crystal, space group, system, method, remark, result, lab value
Na3CrF6, P21/c, -, r2SCAN meta-GGA, the magnetic order is undecided, net spin moment 0.30 μ_B/atom, -
10H-silicon carbide, #156, -, phonons at Γ and the response to a field (r²SCAN), -, static permittivity entered in the AMSET transport calculation 9.9; effective polar optical phonon energy 121 meV, -
PdSbSe, #198, -, r2SCAN meta-GGA, -, mean atomic volume 21.7 Å³ per atom, volume 21.08 Å³/atom (diffraction)
GaCd2CuTe4, #82, -, DD-r²SCANH with spin-orbit coupling, -, computed bandgap energy 1.13 eV, -
Rh2As, #225, -, r2SCAN meta-GGA, -, mean atomic volume 15.4 Å³ per atom, -
InBa2Li2, #15, -, r2SCAN meta-GGA, the magnetic order is undecided, largest site-resolved magnetic moment 0.08 Bohr magnetons; magnetization 0.06 T; absolute value of the spin polarization at EF 29 %, -
kesterite-type ZnCu2SiTe4, -, -, r2SCAN meta-GGA, -, optical permittivity ε_opt 11.01; frequency of the lowest Γ-point optical mode 58 cm⁻¹; highest Γ-point phonon frequency including LO–TO splitting 340 cm⁻¹; reciprocal effective permittivity for polarons (1/ε∞ − 1/ε0) 0.0110, -
orthorhombic barium vanadium sulfide(221) slab, #36, -, r2SCAN meta-GGA, -, surface energy σ 0.42 J/m², -
CrSbO4, I41md, (100) surface, r2SCAN meta-GGA, -, surface energy σ 1.39 J/m², -
AlInTe3(20-1) slab, #9, -, r2SCAN meta-GGA, -, surface energy σ 0.37 J/m², -
YCu2Ge2, I4/mmm, -, r2SCAN meta-GGA, -, avg. imaginary dielectric constant from band-to-band transitions (800–2500 nm) 27.4; mean absorption cross section per unit volume of a small sphere in water at wavelengths from 700 to 1350 nm 5.7 μm² per μm³; mean absorption cross section per unit volume of a small sphere in water at wavelengths from 400 to 700 nm 16.3 μm² per μm³, -
beta1-trinickel silicide, -, -, r²SCAN+rVV10, -, theoretical density 8.22 g/cm³; decomposition energy (negative if stable) -24 meV atom⁻¹; energy of cohesion 5.34 eV/atom; total DOS at the Fermi energy 0.51 per eV per atom, "density 7.87 g/cm³ (cubic, calculated from X-ray lattice constants)"